How well do first-principles methods describe Li2GeVO5 (P4/nmm)?

### Néel temperature
| source | value | notes |
|---|---|---|
| r2SCAN+U | 1.4 K | calculated |
| lab | 2.1 K | - |

### Lattice constant a
| source | value | notes |
|---|---|---|
| r2SCAN | 6.503 Å | calculated |
| lab | 6.519 Å | single crystal, 298 K, single-crystal X-ray diffraction |

### Lattice constant c
| source | value | notes |
|---|---|---|
| r2SCAN | 4.512 Å | calculated |
| lab | 4.509 Å | single crystal, 298 K, single-crystal X-ray diffraction |